* HfNbC2 [P4/mmm], +1.6% biaxial strain in the (100) plane: PET-MAD-S 1.6 (machine-learned potential) E_strain 9.986 meV per atom, mean biaxial stress (tension positive) 8.264 GPa
* orthorhombic ordered Zr0.5Ti0.5O2 [Cmmm], +1% biaxial (001) strain at constant perpendicular cell length: vdW-DF-C09 mh* (harmonic average over directions) 2.032 m_0
* In6GaSbAs6 [R3m], at 1.5 GPa: PBE0 theoretical band gap 0.78 eV
* hexagonal VSSe [P-6m2], spin-paired calculation: LDA (remark: doubtful: it includes the strain energy of another functional's geometry) total energy referenced to the ferromagnetically initialised calculation -11.68 meV per V atom
* rock-salt ScN [Fm-3m], -2.4% uniaxial strain along [110]: RPBE mean atomic volume 11.6 Å³/atom; vs expt.: unstrained ScN (Fm-3m): volume = 11.39 Å³/atom (diffraction)
* monoclinic W2TaSi6 [C2/m]: PBEsol mean density of states in a window of roughly ±0.2 eV centred on EF 0.239 states/eV per atom
* trigonal WHfSi [P3m1]: PBEsol bulk elastic modulus 167 GPa
* Ge2GaSbTe5 [R3m]: HSE06 theoretical band gap 0.00 eV
* monoclinic GeSn2N4 [Pm]: PBEsol theoretical smallest valence-to-conduction band gap at the same k-point 0.406 eV
* post-perovskite calcium ruthenium trioxide: r²SCAN mean density of states in a window of roughly ±0.2 eV centred on EF 0.618 states/eV per atom
* orthorhombic AlAg [Pmmn], +2.4% biaxial (010) strain at constant perpendicular cell length: PBEsol N(EF) 0.259 states/eV per atom
* rhombohedral bismuth nickel oxide [R3c], +0.5% biaxial strain parallel to (0001): PBEsol mean atomic volume 11.1 Å³/atom
* H-lanthanum orthoborate [P21/m], +2% strain applied along the [001] axis: PBE (remark: without LO-TO splitting) highest optical phonon frequency at Γ 1235 cm^-1
* epsilon-indium(II) selenide, -0.8% biaxial strain parallel to (0001): PET-OMAD-S+D3(BJ) (machine-learned potential) (remark: without LO-TO splitting) highest optical phonon frequency at Γ 233 cm^-1; vs expt.: unstrained InSe (P-6m2): highest zone-centre phonon = 226 cm⁻¹ (Raman scattering)
* zinc-blende BeS [F-43m], -0.75% uniaxial strain along [001]: LDA mean atomic volume 13.7 Å³/atom
* monoclinic ordered Ge0.5Si2.5N4 [Pm], +3% biaxial strain parallel to (001): PBEsol lattice parameter a 7.909 angstrom, cell length b 3.027 angstrom, lattice parameter c 7.629 angstrom, D_calc 3.452 g/cm^3, mean NN distance 1.754 angstrom, minimum distance from N to its nearest neighbors 1.722 angstrom